1. orthorhombic ordered BeTe0.5Se0.5 [Pna2_1]: r²SCAN+rVV10 G 49 GPa, elastic modulus 119 GPa
2. hexagonal ZrLu3N4 [P6_3/mmc]: r2SCAN G 151 GPa, elastic modulus 363 GPa
3. LaNiSbO6 [P312]: r2SCAN G 60 GPa, elastic modulus 160 GPa
4. rhombohedral ScNaS2 [R-3m]: r2SCAN G 39 GPa, elastic modulus 95 GPa
5. monoclinic Sn5S6 [C2/m]: r²SCAN+rVV10 G 22 GPa, elastic modulus 56 GPa
6. Cs3NaMo2O8 [P-3m1]: r²SCAN+rVV10 G 15 GPa, elastic modulus 38 GPa
7. orthorhombic TaRbTeO6 [Imma]: r2SCAN G 94 GPa, elastic modulus 226 GPa
8. monoclinic Ni2Bi4O9 [P2_1/c]: r²SCAN+U G 56 GPa, elastic modulus 147 GPa
9. cubic TlK2Sb [Fm-3m]: r²SCAN+rVV10 G 12 GPa, elastic modulus 31 GPa
10. rhombohedral AuLaO2 [R-3m]: r2SCAN G 20 GPa, elastic modulus 55 GPa
11. Sc5O7 [C2/m]: r2SCAN G 94 GPa, elastic modulus 242 GPa
12. Li2CdAl [F-43m]: r2SCAN G 32 GPa, elastic modulus 77 GPa
13. cubic Ir8Hf3Mg4Sc [Pm-3m]: r2SCAN G 98 GPa, elastic modulus 252 GPa
14. trigonal Ga3Co2Li [P-3m1]: r2SCAN G 74 GPa, elastic modulus 186 GPa
15. orthorhombic VSnMgO3F3 [Pca2_1]: r2SCAN G 70 GPa, elastic modulus 180 GPa
16. TiNbN2 [R-3m]: r2SCAN G 169 GPa, elastic modulus 429 GPa
17. kagome SnFe [P6/mmm]: r2SCAN G 53 GPa, elastic modulus 134 GPa
18. MgRhIn [P-62m]: r2SCAN G 38 GPa, elastic modulus 103 GPa
19. Fe3RuS8 [P2/m]: r²SCAN+rVV10 G 130 GPa, elastic modulus 309 GPa
20. tetragonal Zr4Si7 [P-4m2]: r2SCAN G 102 GPa, elastic modulus 243 GPa
21. orthorhombic Si4TeS2 [Pmn2_1]: r²SCAN+rVV10 G 19 GPa, elastic modulus 46 GPa
22. BiSb2Te3 [P-3m1]: r²SCAN+rVV10 G 21 GPa, elastic modulus 52 GPa
23. trigonal ordered CdSe0.8S0.2 [P3m1]: r²SCAN+rVV10 G 14 GPa, elastic modulus 39 GPa
24. cubic Ru6Zr2B [Fm-3m]: PBEsol G 108 GPa, elastic modulus 284 GPa
25. cubic SnY3N [Pm-3m]: r2SCAN G 65 GPa, elastic modulus 158 GPa
26. Li3GeSb3Te7 [R3]: r2SCAN G 17 GPa, elastic modulus 42 GPa
27. CuSc6N4 [I4/mmm]: r2SCAN G 103 GPa, elastic modulus 252 GPa
28. trigonal Sc2O2Se [P-3m1]: r²SCAN+rVV10 G 79 GPa, elastic modulus 199 GPa
29. LiCa3La3Mg6Au8Te6 [P4/nmm]: PBEsol G 26 GPa, elastic modulus 67 GPa
30. hexagonal CrB2 [P6_3/mmc]: r2SCAN G 235 GPa, elastic modulus 549 GPa [experimental value: CrB2 (P6/mmm): shear modulus = 175 GPa (single crystal, 300 K, rectangular parallelepiped resonance), Young's modulus = 540 GPa]
31. B-type Dy2O3: r²SCAN+rVV10 G 72 GPa, elastic modulus 189 GPa [experimental value: Dy2O3 (Ia-3): shear modulus = 65 GPa (ceramic, 298 K, extrapolated to zero porosity), Young's modulus = 160 GPa (ceramic)]
32. orthorhombic Cd2MgRbCsTe4 [Pbam]: r²SCAN+rVV10 G 9 GPa, elastic modulus 25 GPa